[r2SCAN+rVV10 with HSE06 band edges] Y2SiO5(10-1) (C2/c)/InGaO3(10-10) (P63/mmc) interface: valence offset (film less substrate) = 0.0219 eV, conduction offset (film less substrate) = 3.29 eV
[r2SCAN+rVV10] Pnna BiNbO4(010) on R-3c Al6Ge5(10-11): work of separation = 2.11 J/m², shortest distance across = 1.76 Å, interface dipole = -1.60 eV
[r2SCAN+rVV10] GaN(110) (F-43m) deposited on KNbO3(010) (Amm2): work of separation = 1.10 J/m², shortest distance across = 1.92 Å, interface dipole = 1.21 eV
[r2SCAN+rVV10] Ru7B3(0001) (P63mc) deposited on WC(11-20) (P-6m2): work of separation = 5.17 J/m², shortest distance across = 2.04 Å, contact potential = -0.122 eV
[r2SCAN+rVV10] Zr(10-10) (P63/mmc) deposited on RbLuS2(0001) (R-3m): shortest distance across = 3.89 Å, interface dipole = 2.22 eV
[r²SCAN] W3Al gate on a-Al2O3 (remark: a learned potential made the glass): work function of the parted electrode = 4.21 eV, unrelaxed work of separation = 2.05 J/m²
[r2SCAN+rVV10] Ti3O(10-11) (P-31c) deposited on Cu(110) (Fm-3m), fit 3: work of separation = 3.81 J/m², shortest distance across = 2.46 Å, contact potential = -1.05 eV
[r2SCAN+rVV10] AuSn(10-11) (P63/mmc) deposited on BeSe(110) (F-43m): shortest distance across = 2.34 Å, interface dipole = 0.0634 eV
[r2SCAN+rVV10] KHoS2(10-14) (R-3m) deposited on BaTiO3(210) (P4mm): work of separation = 1.45 J/m², shortest distance across = 2.24 Å, interface dipole = 0.0409 eV
[r²SCAN] D03 Fe3Ge: largest atomic moment = 2.71 μB, magnetisation = 1.76 T, size of the spin polarisation at Fermi level = 47 %, lead of parallel spins over the best other order = 96 meV per magnetic atom [lab value: saturation moment per atom 1.323 μB (saturation magnetisation); Fe3Ge (Pm-3m): ordered moment 2.2 μB (for Fe, magnetization and Mossbauer spectroscopy)]
[r²SCAN] hexagonal Ti3V2Ge3 (P63/mcm, hexagonal), (0001)-oriented surface: surface energy = 1.9 J/m2
[r2SCAN+rVV10 with HSE06 band edges] Sr2GeSe4(100) (Ama2)/LiAlGe(110) (F-43m) interface, fit 2: valence offset (film less substrate) = -2.53 eV, conduction offset (film less substrate) = -0.219 eV
[r2SCAN+rVV10 with HSE06 band edges] YCuO2(11-20) (P63/mmc)/InP(100) (F-43m) interface: valence offset (film less substrate) = -0.908 eV, conduction offset (film less substrate) = 1.64 eV
[r2SCAN+rVV10] Ca2AsI(10-14) (R-3m) deposited on PbTiO3(100) (P4mm): work of separation = 1.02 J/m², shortest distance across = 2.29 Å, interface dipole = 0.545 eV
[r²SCAN] B1 YN: magnetic moment = 0.0 μB/atom
[r2SCAN+rVV10] SiGe(110) (F-43m) deposited on Si(110) (Fd-3m), fit 2: work of separation = 2.71 J/m², shortest distance across = 2.36 Å, interface dipole = -0.0377 eV